Calculated properties

rhombohedral Ta3Mo3Co7 (space group R3m) was studied in DFT-PBEsol, where its density of states N(E) averaged over approximately E_F ± 0.4 eV equals 1.093 states/eV per atom. hexagonal Ta4Ru2C3N3 (space group P-62m) (-1.5% biaxial strain parallel to (10-10)) was studied in DFT-PBEsol (remark: doubtful), where its density of states N(E) averaged over approximately E_F ± 0.4 eV equals 0.532 states/eV per atom. Within DFT-PBE, monoclinic Zr4V4W3Re (space group C2/m) (-2% axial strain in the [100] direction) is found to have a density of states N(E) averaged over approximately E_F ± 0.4 eV of 0.955 states/eV per atom, an energy relative to the unstrained structure of 3.107 meV/atom and a longitudinal stress in uniaxial tension (+) or compression (−) of -2.904 GPa. Within AM05, hexagonal CuO (space group P63/mmc) (at p = 2.5 GPa) (remark: doubtful) is found to have a density of states N(E) averaged over approximately E_F ± 0.4 eV of 0.972 states/eV per atom. Within DFT-PBE, orthorhombic MnFe2Co4Ni5 (space group Pmm2) ((001) plane strained biaxially by +1.6%, remaining dimensions unchanged) is found to have a density of states N(E) averaged over approximately E_F ± 0.4 eV of 1.024 states/eV per atom, a spin polarization P close to the Fermi level of -42.81 %, a maximum spin magnetic moment on a single atom of 3.146 Bohr magnetons and an average in-plane stress (tensile positive) of 6.035 GPa. Within DFT-PBEsol, beta-Fe2PO5 (-0.8% axial strain in the [001] direction) is found to have a density of states N(E) averaged over approximately E_F ± 0.4 eV of 0.536 states/eV per atom, a maximum spin magnetic moment on a single atom of 3.537 Bohr magnetons, an energy relative to the unstrained structure of 0.361 meV/atom and a longitudinal stress in uniaxial tension (+) or compression (−) of -1.077 GPa. Experimentally, unstrained Fe2PO5 (Pnma) has an ordered moment of 4.22 μB (for Fe, the larger of two iron sites, at 12.1 K). Within DFT-PBEsol, monoclinic Cd4CuGaO6 (space group P2/m) (at p = 4.5 GPa) is found to have a density of states N(E) averaged over approximately E_F ± 0.4 eV of 0.175 states/eV per atom. HfZrTa2S8 (space group P2/m) (-3% uniaxial strain along [010]) was studied in PBE+D3(BJ), where its density of states N(E) averaged over approximately E_F ± 0.4 eV equals 0.327 states/eV per atom, its energy relative to the unstrained structure equals 9.323 meV/atom and its longitudinal stress in uniaxial tension (+) or compression (−) equals -5.143 GPa. Within vdW-DF, orthorhombic WFeCo2P2 (space group Pmc21) is found to have a density of states N(E) averaged over approximately E_F ± 0.4 eV of 0.749 states/eV per atom, a spin polarization P close to the Fermi level of -11.23 % and a maximum spin magnetic moment on a single atom of 2.026 Bohr magnetons. hexagonal Na5LiSe6 (space group P-62m) (at p = 4.5 GPa) was studied in SCAN (remark: doubtful: the k-mesh, or the interpolation on it, may be too coarse), where its density of states N(E) averaged over approximately E_F ± 0.4 eV equals 0.235 states/eV per atom. monoclinic ordered W0.375Mo0.625N (space group C2/m) (+1% axial strain in the [001] direction) was studied in DFT-r2SCAN, where its density of states N(E) averaged over approximately E_F ± 0.4 eV equals 0.421 states/eV per atom, its energy relative to the unstrained structure equals 1.406 meV/atom and its longitudinal stress in uniaxial tension (+) or compression (−) equals 4.379 GPa. Within WC, AuO2 (space group Fd-3m) (on the lattice of CuO2) (remark: doubtful) is found to have a density of states N(E) averaged over approximately E_F ± 0.4 eV of 0.937 states/eV per atom. Within vdW-DF-cx, NbTiAl10 (space group P312) (remark: doubtful) is found to have a density of states N(E) averaged over approximately E_F ± 0.4 eV of 0.627 states/eV per atom. TlCrF3 (space group P4/mmm) (on the lattice of KCrF3) was studied in DFT-PBEsol, where its density of states N(E) averaged over approximately E_F ± 0.4 eV equals 0.213 states/eV per atom, its spin polarization P close to the Fermi level equals 94.58 % and its maximum spin magnetic moment on a single atom equals 3.148 Bohr magnetons. Within DFT-PBEsol, Sr3TiRuO7 (space group I4mm) (-1.5% biaxial strain in the (110) plane) is found to have a density of states N(E) averaged over approximately E_F ± 0.4 eV of 0.280 states/eV per atom, a spin polarization P close to the Fermi level of 3.03 %, an energy relative to the unstrained structure of 5.470 meV/atom and an average in-plane stress (tensile positive) of -4.614 GPa. orthorhombic WMo2ReS8 (space group Pmm2) (-0.75% axial strain in the [001] direction) was studied in GFN1-xTB (tight binding) (remark: doubtful: it relaxed to a cell whose proportions differ from the given one's by over 8%), where its density of states N(E) averaged over approximately E_F ± 0.4 eV equals 0.212 states/eV per atom, its energy relative to the unstrained structure equals 0.395 meV/atom and its longitudinal stress in uniaxial tension (+) or compression (−) equals -0.858 GPa.